Computed values

[DFT-PBEsol] YBaCuFeO5 (P4mm, tetragonal), +2.4% (001) biaxial strain: cell parameter a = 3.948 Å, lattice parameter c = 7.366 Å, theoretical density = 6.155 g/cm^3, ⟨d_NN⟩ = 2.089 Å, min. O–1NN distance = 1.830 Å, longest O–neighbour distance in the first coordination sphere = 2.003 Å; vs experiment: unstrained YBaCuFeO5 (P4mm): a = 3.867, c = 7.656 Å
[DFT-PBE] tetragonal rutile vanadium dioxide, ferromagnetic order: cell parameter a = 4.586 Å, lattice parameter c = 2.840 Å, theoretical density = 4.612 g/cm^3, ⟨d_NN⟩ = 1.923 Å; vs experiment: VO2 (P42/mnm): a = 4.556, c = 2.86 Å (cell with a = b); VO2 (tetragonal, P42/mnm): density = 4.65 g/cm³ (theoretical density)
[DFT-PBEsol] HfMoO5 (I4mm): cell parameter a = 5.255 Å, lattice parameter c = 9.619 Å, theoretical density = 4.432 g/cm^3, ⟨d_NN⟩ = 1.855 Å
[DFT-PBE] aluminium phosphate tridymite (P63mc, hexagonal), +1.2% (0001) biaxial strain: cell parameter a = 5.400 Å, lattice parameter c = 8.622 Å, theoretical density = 1.860 g/cm^3, ⟨d_NN⟩ = 1.568 Å, min. Al–1NN distance = 1.740 Å, longest Al–neighbour distance in the first coordination sphere = 1.751 Å; vs experiment: unstrained AlPO4 (berlinite, P3121): density = 2.62 g/cm³ (calculated from X-ray cell)
[DFT-PBEsol] tungsten digermanide (WGe2) (I4/mmm, tetragonal), P = 4.5 GPa: cell parameter a = 3.282 Å, lattice parameter c = 8.135 Å, theoretical density = 12.48 g/cm^3, ⟨d_NN⟩ = 2.662 Å, min. Ge–1NN distance = 2.657 Å, longest Ge–neighbour distance in the first coordination sphere = 2.739 Å; vs experiment: WGe2 (I4/mmm) at ambient pressure: a = 3.32, c = 8.192 Å (powder, diffraction); WGe2 (MoSi2 type, I4/mmm) at ambient pressure: density = 12.1 g/cm³ (X-ray density, Ge-rich limit of homogeneity range, X-ray powder diffraction)
[PBE+D3(BJ)] TiMoSe2S2 (P-6m2, hexagonal), -2% (0001) biaxial strain: cell parameter a = 3.207 Å, lattice parameter c = 12.43 Å, theoretical density = 5.488 g/cm^3, ⟨d_NN⟩ = 2.463 Å, min. Se–1NN distance = 2.514 Å, longest Se–neighbour distance in the first coordination sphere = 2.514 Å
[DFT-PBEsol] orthorhombic nickel germanide (Pnma, orthorhombic): cell parameter a = 5.321 Å, lattice constant b = 3.439 Å, lattice parameter c = 5.736 Å, theoretical density = 8.311 g/cm^3, ⟨d_NN⟩ = 2.324 Å, min. Ge–1NN distance = 2.324 Å; vs experiment: a = 5.381, b = 3.428, c = 5.811 Å (on the paper's own axes)
[DFT-PBE] RuIr3O8 (R-3, rhombohedral): cell parameter a = 6.956 Å, lattice parameter c = 8.515 Å, theoretical density = 11.25 g/cm^3, ⟨d_NN⟩ = 2.006 Å, min. O–1NN distance = 2.000 Å, longest O–neighbour distance in the first coordination sphere = 2.022 Å
[DFT-PBE] SnSi2C3 (Cm, monoclinic), +0.75% (001) biaxial strain: cell parameter a = 17.11 Å, lattice constant b = 3.285 Å, lattice parameter c = 5.670 Å, theoretical density = 4.667 g/cm^3, ⟨d_NN⟩ = 1.941 Å, min. Sn–1NN distance = 2.101 Å
[DFT-PBEsol] tetragonal perovskite BTO, -1% (001) biaxial strain: cell parameter a = 3.928 Å, lattice parameter c = 4.129 Å, theoretical density = 6.078 g/cm^3, ⟨d_NN⟩ = 2.077 Å, min. Ti–1NN distance = 1.831 Å, longest Ti–neighbour distance in the first coordination sphere = 2.298 Å; vs experiment: unstrained BaTiO3 (tetragonal perovskite, P4mm): a = 3.99, c = 4.03 Å; unstrained BaTiO3 (tetragonal, P4mm): density = 6.02 g/cm³ (calculated from crystal structure)
[PBE+D3(BJ)] AuSbAsCl (P3m1, trigonal), P = 6 GPa: cell parameter a = 3.552 Å, lattice parameter c = 22.71 Å, theoretical density = 8.614 g/cm^3, ⟨d_NN⟩ = 2.696 Å, min. As–1NN distance = 2.575 Å, longest As–neighbour distance in the first coordination sphere = 2.804 Å
[DFT-PBEsol] HfVO4 (Pc, monoclinic): cell parameter a = 4.884 Å, lattice constant b = 4.852 Å, lattice parameter c = 5.286 Å, theoretical density = 7.830 g/cm^3, ⟨d_NN⟩ = 1.897 Å, angle between the a and c axes of the conventional cell = 96.49 deg
[DFT-PBEsol] beta-lithium arsenate: cell parameter a = 6.283 Å, lattice constant b = 5.398 Å, lattice parameter c = 4.970 Å, theoretical density = 3.147 g/cm^3, ⟨d_NN⟩ = 1.807 Å, min. As–1NN distance = 1.722 Å; vs experiment: a = 6.276 Å (powder X-ray diffraction, on the paper's own axes), density = 3.07 g/cm³ (orthorhombic, 288 K)
[DFT-PBE] ErCoGe3 (Cmmm, orthorhombic): cell parameter a = 4.096 Å, lattice constant b = 21.62 Å, lattice parameter c = 4.073 Å
[DFT-PBEsol] YAlO3 (R-3c), +0.5% uniaxial strain along [0001]: cell parameter a = 5.252 Å, lattice parameter c = 12.66 Å, theoretical density = 5.399 g/cm^3, ⟨d_NN⟩ = 1.957 Å, min. Y–1NN distance = 2.229 Å, longest Y–neighbour distance in the first coordination sphere = 2.229 Å; vs experiment: unstrained YAlO3 (orthorhombic perovskite, Pnma): density = 5.35 g/cm³
[DFT-PBE] Ca3LaFe8 (P-4m2, tetragonal): cell parameter a = 4.090 Å, lattice parameter c = 13.51 Å